crystal; space group; system; theory; remark; net magnetic moment [μB per atom]; experimental value
tetragonal Pt7MnSi2; #139; (100) face, 7.9 Å film; LDA; not the ground state; 0.42; -
PtCo2Fe; -; (100) thin film, about 7 Å thick; r2SCAN; -; 1.81; -
orthorhombic thallium manganese chloride (TlMnCl3); #62; (001) face, 7.2 Å film; PBEsol; -; 1.00; -
orthorhombic Ag4VHf5; #65; -; r2SCAN; -; 0.01; -
triclinic MnAs2F12; #2; atomically thin sheet, 2 layers; r2SCAN; -; 0.33; -
VSn2PtS8; Cm; sheet, 2 layers; r2SCAN+D3(BJ); -; 0.08; -
CaRuO3; R-3c; (11-20) surface, 8.2 Å film; PBEsol; -; 0.18; -
Co3PtPd2; C2/m; (100) surface, 16.4 Å film; HSE12s; -; 1.33; -
tetragonal terbium oxytelluride (Tb2O2Te); #139; (101) face, 3.7 Å film; PBEsol+SOC; -; 2.37; -
LiNbO3-type NiTiO3; -; -; HSE06; not the ground state; 0.40; NiTiO3 (R-3): saturation moment per atom = 0.446 μB (in a saturating field, 1.5 K, pulsed-field magnetisation)
hexagonal ErH3O3; #176; (0001) face, 7.0 Å film; optPBE-vdW; not the ground state; 0.43; -
trigonal KGeVCl6; #149; (11-20) face, 9.8 Å film; r2SCAN; -; 0.22; -
tetragonal Cu2PtCo; #139; -; AM05; -; 0.52; -
trigonal Pd2RuO6; #162; -; optB88-vdW; -; 0.21; -
tetragonal ZnCoFe; #107; -; TM; -; 1.39; -
trigonal Ce2O2S; #164; -; HSE06; -; 0.40; -